{"compound": "TiPtSi", "space_group": "F4̄3m", "method": "DFT-HSE06", "calculated least direct gap [eV]": 2.67}
{"compound": "NaBF4", "space_group": "P21/m", "method": "DFT-HSE06", "calculated least direct gap [eV]": 10.47}
{"compound": "fergusonite YTaO₄", "space_group": "C2/c", "experiment": "band gap = 5.0 eV (transmittance); YTaO4 (phase not stated): density = 7.5 g/cm³ (Nb-activated phosphor)", "method": "DFT-HSE06", "calculated least direct gap [eV]": 5.91, "density [g/cm³]": 7.56, "energy above competing phases [meV/atom]": 6}
{"compound": "NaCaBiO₃", "space_group": "P3₁", "method": "DFT-HSE06", "calculated least direct gap [eV]": 3.50}